{"compound": "Pt9ZnSb2", "space_group": "P4/mmm", "method": "r2SCAN", "mean atomic volume [Å³ per atom]": 16}
{"compound": "B2 ErMg", "experiment": "volume 26.54 Å³/atom (diffraction)", "method": "r2SCAN", "mean atomic volume [Å³ per atom]": 27}